Within TPSS, trigonal PtNiAl3 intermetallic in P3m1 (under an applied pressure of 16 GPa) is found to have a DOS near EF (about ±0.2 eV) of 0.200 states/eV per atom.
Ge2Si in I-4m2 (+1% biaxial strain in the (001) plane) was studied in r2SCAN, where its relative change in the (001) interplanar spacing equals -0.688 %.
Within r2SCAN, HfZr3O8 in C2/m is found to have a calculated direct band gap of 4.206 eV.
Within r2SCAN, Ba3NiGaO6 in R-3c is found to have a largest on-site spin moment of 1.020 μB.
Within PBE, TiTa3Co8 in P-4m2 is found to have a DOS near EF (about ±0.4 eV) of 1.387 states/eV per atom, a spin polarization near EF of -11.59 % and a largest on-site spin moment of 0.337 μB.
alpha-cristobalite SiO2 in P41212 (-1.5% biaxial strain in the (001) plane) was studied in non-SCC DFTB (tight binding), where its E_strain equals 1.353 meV per atom and its ⟨σ∥⟩ (tension positive) equals -1.097 GPa.
Within PBE, monoclinic molybdenum niobium oxide (Mo3NbO8) in P2/m (remark: doubtful) is found to have a largest on-site spin moment of 1.212 μB.
Within PBE+D3(BJ), rhombohedral ordered W0.5Mo0.5S2 in R3m (+2.25% biaxial strain in (0001), no Poisson relaxation) is found to have an electron effective mass of 0.61 m_e.
Within PET-MAD-S 1.6 (machine-learned potential), tetragonal Ti2HfCN2 in I4/mmm is found to have a volume per atom of 11 Å³/atom.
tetragonal TiCoZn2 intermetallic in P4/mmm was studied in PBEsol, where its DOS near EF (about ±0.2 eV) equals 0.935 states/eV per atom and its Fermi velocity averaged over the Fermi surface equals 2.888 10⁵ m/s.
Within GFN1-xTB (tight binding), rhombohedral ordered Sn0.2Si0.8C in R3m ((0001) plane strained biaxially by +0.5%) is found to have an electron effective mass of 0.66 m_e.
Within LDA, cubic STO (-1% strain applied along the [001] axis) is found to have an electron effective mass of 0.55 m_e. When SrTiO3 (Pm-3m) is measured, the electron mass is 1.8 mₑ (roughly, a density-of-states mass, at light doping, below 9 K, from the electronic specific heat, on Nb-doped single crystals).
An atomically thin sheet of GeSb2S4 was studied in HSE06@PBE (remark: doubtful), where its E_vac − E_VBM equals 5.2 eV.
Cr2WMoN4 in Pmm2 (+1.5% biaxial strain in the (001) plane, other dimensions held) was studied in PBE, where its total magnetic moment per atom equals 0.4 μB/atom.
BaSrRu2O6 in P4/mmm (-1% uniaxial strain along [110]) was studied in PBE, where its DOS near EF (about ±0.2 eV) equals 0.462 states/eV per atom, its spin polarization near EF equals -2.42 %, its largest on-site spin moment equals 1.002 μB, its E_strain equals 0.918 meV per atom and its longitudinal stress in uniaxial tension (+) or compression (−) equals -2.190 GPa.
Within PBE, orthorhombic ordered NiGe0.5Si0.5 in Pmc21 ((010) plane strained biaxially by +1%) is found to have a volume per atom of 13 Å³/atom.
Within PET-OMat-S (machine-learned potential), rhombohedral ordered Ge0.125Si0.875C in R3m is found to have a c44 of 153.5 GPa.
Within LDA, trigonal gallium aluminum phosphide (GaAl2P3) in P3m1 ((0001) plane strained biaxially by -0.8%) (remark: without LO-TO splitting) is found to have an ω_max(Γ) of 451 cm^-1.
An atomically thin sheet of Sn3S4Se2 was studied in PBEsol (remark: doubtful), where its electron effective mass equals 0.34 m_e.
monoclinic lead palladium cobalt oxide (PbPdCo2O4) in P2/m was studied in PBE, where its volume per atom equals 12 Å³/atom.
Within rev-vdW-DF2, hexagonal AlBN2 in P-6m2 (remark: doubtful) is found to have a mh* (harmonic average over directions) of 1.889 m_e.
PtSSe in C2/m was studied in optB88-vdW, where its volume per atom equals 21 Å³/atom.
Within PBE, tetragonal tantalum niobium oxide (TaNbO5) in I4mm is found to have a calculated direct band gap of 1.246 eV.
Within PET-OMat-S (machine-learned potential), rhombohedral ordered Ge1.5Si1.5N4 in R3 is found to have an enthalpy of formation of -0.5 eV atom⁻¹.
Within r2SCAN, tetragonal magnesium chromium molybdenum oxide (Mg2CrMoO8) in I-4m2 (remark: doubtful) is found to have an electron effective mass of 2.64 m_e.
orthorhombic iron(II) telluride in Cmcm was studied in PBEsol, where its volume per atom equals 17 Å³/atom. In the lab, FeTe (P63/mmc) shows a volume of 17.67 Å³/atom (diffraction).
Within LDA, hcp Ru in P63/mmc is found to have a DOS near EF (about ±0.2 eV) of 0.764 states/eV per atom and a Fermi velocity averaged over the Fermi surface of 7.034 10⁵ m/s.
monoclinic TaWGa6 intermetallic in C2/m was studied in PBE, where its enthalpy of formation equals 0.0 eV atom⁻¹.
anti-Ruddlesden-Popper Ca4P2O was studied in PBEsol, where its bulk modulus B equals 66 GPa.
Within RPBE, an atomically thin sheet of SnHfS2Se2 (in the SnGeS2Se2 lattice) is found to have a DOS near EF (about ±0.2 eV) of 0.167 states/eV per atom.
tetragonal gallium scandium indium nitride (GaSc2InN4) in P4/mmm was studied in SevenNet-0 (machine-learned potential), where its bulk modulus B equals 203 GPa.
Within PET-OMAD-S (machine-learned potential), orthorhombic silicon carbide in Amm2 (+3% biaxial strain in (001), no Poisson relaxation) is found to have an E_strain of 24.89 meV per atom and a ⟨σ∥⟩ (tension positive) of 11.43 GPa.